Calculated properties

We ran DFT (LDA) on Ca1 N2 Sn1 (space group P4/nmm, no. 129) and found that its average volume per atom is 15.2 Å3/atom. We ran WC on Co1 Cr2 Ge1 (space group F4̄3m, no. 216) (remark: doubtful) and found that its computed E_g is 0.00 eV. When Au2 Cd1 Se3 Si1 Te1 (space group Cm, no. 8) is calculated with DFT-r2SCAN, the average volume per atom is 26.5 Å3/atom. We ran DFT-PBEsol on ordered NaAl₀.₅Ga₀.₅S₂ (space group C2, no. 5) and found that its average volume per atom is 21.1 Å3/atom. When Mg4ZrTiFe2Rh8 (space group I4/mmm) is calculated with PET-OMat-S (machine-learned potential), the average volume per atom is 14.9 Å3/atom. We ran DFT-r2SCAN on Co1 Pb1 S2 (space group P4/nmm, no. 129) (fixed BaCoS₂ cell) and found that its nearest-neighbor distance averaged over all atoms is 2.504 Å and its Pb-site bond length averaged over the 14 nearest neighbours is 3.570 Å. When Cr8 Ni1 (space group I4/mmm, no. 139) is calculated with MACE-MPA-0 (machine-learned potential), the G_VRH is 92.76 GPa, the Hill-averaged Young's modulus is 235.5 GPa, the elastic constant C11 is 302.4 GPa, the elastic constant C12 is 97.74 GPa, the elastic constant C13 is 101.3 GPa and the elastic constant C33 is 328.4 GPa. When Al1 Co5 (space group P6̄2m, no. 189) (P = 8 GPa) is calculated with DFT (LDA), the average volume per atom is 10.1 Å3/atom. We ran PET-OMat-S (machine-learned potential) on Cu6 Mn1 Sc4 Ti1 (space group P3̄m1, no. 164) and found that its frequency of the lowest Γ-point optical mode (negative values denote imaginary frequencies) is 89.95 cm^-1. When PbS (space group Pm-3m) (at 1.5 GPa) is calculated with DFT (LDA), the average volume per atom is 21.8 Å3/atom. When PbS (Fm-3m) at ambient pressure is measured, the volume is 25.86 Å³/atom (120 K, diffraction). We ran rVV10 on carbon ditelluride (space group P4₂/mnm, no. 136) (P = 2 GPa) (remark: doubtful) and found that its directional harmonic mean hole mass ⟨1/m_h*⟩⁻¹ is 0.381 m₀. When ordered InAs₀.₂₅Sb₀.₇₅ (space group R3m, no. 160) (fixed In₄PSb₃ cell) is calculated with DFT-PBEsol, the electronic DOS in a window of about ±0.2 eV centered on the Fermi energy is 0.044 states/eV per atom. When Cr3W2 (space group C2/m) is calculated with optB88-vdW, the electronic DOS in a window of about ±0.2 eV centered on the Fermi energy is 0.689 states/eV per atom. When In1 Mg1 Ru1 (space group Amm2, no. 38) (under biaxial strain of -3.6% in the (001) plane) is calculated with r²SCAN+D3(BJ), the energy relative to the unstrained structure is 35.55 meV/atom and the average of the two in-plane principal stresses (tension taken as positive) is -9.918 GPa. When FeCo4Cu3 (space group Pmmm) (+3% biaxial strain in the (100) plane) is calculated with DFT-PBEsol, the longest Fe bond length in the first coordination shell is 2.560 Å and the lattice strain Δd/d_0 of the (100) planes is -4.331 %. When WMo2Co (space group R-3m) is calculated with PET-OMat-S (machine-learned potential) (remark: without LO-TO splitting), the highest optical phonon frequency at Γ is 237 cm^-1. When ordered Hf₂.₅Zr₀.₅Se₄ (space group P1, no. 1) (uniaxial [001] strain of -1%) is calculated with DFT-r2SCAN, the electronic DOS in a window of about ±0.4 eV centered on the Fermi energy is 0.435 states/eV per atom, the energy relative to the unstrained structure is 0.711 meV/atom and the σ (uniaxial, tension positive) is -1.085 GPa. We ran DFT-r2SCAN on cubic perovskite barium metasilicate (space group Pm3̄m, no. 221) and found that its average volume per atom is 10.9 Å3/atom. When ruthenium(VIII) oxide (space group C2/c, no. 15) (uniaxial [100] strain of +1.5%) is calculated with r²SCAN+D3(BJ), the E_onset (α = 10 μm⁻¹) is 2.814 eV, the reflectivity R(λ = 589 nm) is 22.98 %, the optical constant n at 589 nm is 2.842, the extinction coefficient at 589 nm is 0.000, the optical constant n at 193 nm is 1.766 and the extinction coefficient at 193 nm is 1.452. We ran SCAN on Co1 Ni2 Ru5 (space group I4/mmm, no. 139) (P = 16 GPa) and found that its net magnetization is 0.23 μB per atom. When Sn4Se3Te (space group Pm) (on the lattice of Ge4Se3Te) is calculated with rev-vdW-DF2, the electronic DOS in a window of about ±0.2 eV centered on the Fermi energy is 0.070 states/eV per atom. When Co1 Li1 Sn1 Ti1 (space group F4̄3m, no. 216) is calculated with PET-OMat-S (machine-learned potential), the G_VRH is 65.79 GPa, the Hill-averaged Young's modulus is 166.4 GPa, the elastic constant C11 is 194.9 GPa, the elastic constant C12 is 79.55 GPa, the elastic constant C44 is 71.83 GPa and the Hill-averaged Poisson ratio is 0.265. When Mg1 Pb2 S2 Se1 (space group I4mm, no. 107) is calculated with PET-OMAD-S (machine-learned potential), the average volume per atom is 24.5 Å3/atom. We ran DFT-r2SCAN on epsilon1-copper germanide (space group Pmmn, no. 59) ((001)-plane biaxial strain: +2%, cell clamped out of plane) and found that its electronic DOS in a window of about ±0.2 eV centered on the Fermi energy is 0.263 states/eV per atom, its energy relative to the unstrained structure is 8.297 meV/atom and its average of the two in-plane principal stresses (tension taken as positive) is 5.614 GPa. We ran DFT-HSE06 on In2Hf2O7 (space group C2/m) and found that its computed direct band gap is 4.286 eV and its directional harmonic mean hole mass ⟨1/m_h*⟩⁻¹ is 1.986 m₀. We ran DFT-r2SCAN on ordered Hf₃Zr₀.₅Ti₀.₅N (space group P4/mmm, no. 123) (ordered, space group P4/mmm, 33% unlike pairs) and found that its average volume per atom is 17.9 Å3/atom. When Co1 Ge2 Ru1 Y1 (space group I4̄m2, no. 119) is calculated with MACE-MPA-0 (machine-learned potential), the G_VRH is 54.51 GPa, the Hill-averaged Young's modulus is 142.3 GPa, the elastic constant C11 is 181.3 GPa, the elastic constant C12 is 85.31 GPa, the elastic constant C13 is 97.25 GPa and the elastic constant C33 is 177.1 GPa. We ran LDA+SOC on Co3 Ni1 (space group R3̄m, no. 166) ((0001)-plane biaxial strain: +3%, cell clamped out of plane) and found that its computed E_g is 0.00 eV. When Zn3MgO (space group Pm-3m) is calculated with DFT-r2SCAN, the average volume per atom is 15.3 Å3/atom. We ran DFT-r2SCAN on Al2 W1 (space group P6₄22, no. 181) (P = 6 GPa) and found that its average volume per atom is 14.7 Å3/atom. When Fe3Co3Ni (space group I4mm) (-1.2% biaxial strain in the (110) plane) is calculated with DFT-PBEsol, the average volume per atom is 10.6 Å3/atom. We ran DFT-r2SCAN on As1 Mo2 Ni1 (space group P2₁/m, no. 11) and found that its density ρ is 9.592 g cm⁻³, its nearest-neighbor distance averaged over all atoms is 2.470 Å, its lattice constant a is 5.189 Å, its b-axis length is 3.894 Å, its unit cell dimension c is 5.750 Å and its conventional unit cell angle β is 104.1 deg.